r2SCAN meta-GGA predicts that Hf5ZrC4N2 in C2/m has an average distance from Zr to its 6 nearest neighbors of 2.349 Å and an average distance from Hf to its 6 nearest neighbors of 2.298 Å.

DFT (PBEsol) gives trigonal Fe5Ge in No. 164 a theoretical energy band gap of 0.00 eV.

r2SCAN meta-GGA predicts that cubic La2Sn2O7 in No. 227 has a cell parameter a of 10.73 Å. Experiment gives La2Sn2O7 (Fd-3m) a = 10.711 Å (single crystal, single-crystal X-ray diffraction).

DFT (PBEsol) gives tetragonal CaMgMo2O8 in No. 89 a volume per atom of 11.6 Å^3/atom.